Computed values

## MoVN2 in P4/mmm
DFT (PBEsol) results
remark: doubtful
spin polarization around the Fermi energy: 8.37 %
max. atomic spin moment m_s: 0.271 Bohr magnetons

## rocksalt rubidium bromide
AM05 results
atomic volume: 42.4 Å3/atom
measured: volume 40.65 Å³/atom (diffraction)

## ordered Hf0.5Zr0.5O2 in #11
DFT-LDA results
calculated VBM–CBM gap: 4.41 eV

## ordered AlP0.5As0.5 in #115
DFT (r2SCAN) results
lowest Γ-point phonon frequency excluding acoustic modes (imaginary reported as negative): 130.7 cm⁻¹
direction-averaged optical dielectric constant: 7.752

## As4HfNb in #8
revPBE results
remark: doubtful: it includes the strain energy of another functional's geometry
E_form: -0.52 eV per atom

## CoFe2Ni2 in #107
MACE-MPA-0 (machine-learned potential) results
atomic volume: 11.4 Å3/atom

## CuZn in #166, (0001) biaxial strain, ε_∥ = +2.25%, ε_⊥ = 0
DFT (PBEsol) results
remark: doubtful
elastic strain energy: 11.28 meV atom⁻¹

## Hf3Ti5N8 in Pmmm
DFT-LDA results
calculated VBM–CBM gap: 0.00 eV

## monoclinic Ba2BiO6Ta, (001) biaxial strain, ε_∥ = +1%, ε_⊥ = 0
PBE0@PBE results
calculated lowest direct bandgap: 4.441 eV
measured: Ba2BiO6Ta (R-3): band gap 3.2 eV (film, 40 nm, optical absorption)

## Al5Rh2Ru3 in #123
vdW-DF-cx results
remark: doubtful: the k-mesh, or the interpolation on it, may be too coarse
Fermi-level density of states: 0.570 states/eV per atom

## NbO4W in #31
DFT (PBE) results
atomic volume: 11.6 Å3/atom

## IPbScSe2 in #119
DFT-LDA results
orientationally averaged effective hole mass (harmonic average): 2.252 m₀

## YScInN3 in Imm2
MACE-MPA-0+D3(BJ) (machine-learned potential) results
polycrystalline shear modulus in the Voigt-Reuss-Hill approximation: 115.0 GPa
isotropic Young's modulus in the Voigt–Reuss–Hill (VRH) scheme: 285.3 GPa
Poisson's ratio ν_H in the Hill approximation: 0.241
isotropic aggregate V_P: 7.311 km s⁻¹
v_t (polycrystal): 4.271 km s⁻¹
Debye temperature from elastic constants: 603.4 K

## Li2NbO6Ta in #146, ε_[1-100] = +4.5%, uniaxial
DFT (PBEsol) results
unit cell dimension c: 13.66 Å
density: 5.904 g/cm3
average nearest-neighbour interatomic distance: 1.931 Å
minimum distance from Li to its nearest neighbors: 2.041 Å
largest Li–ligand distance in the first coordination shell: 2.362 Å
⟨ε_⊥⟩: -0.876 %

## ZrO2 in P42/nmc
DFT-LDA results
E_form: -3.88 eV per atom
measured: ZrO2 (P21/c): formation enthalpy -1101 kJ/mol (at 298.15 K)

## YSc2N3 in Immm
hybrid DFT (HSE06) results
calculated VBM–CBM gap: 0.97 eV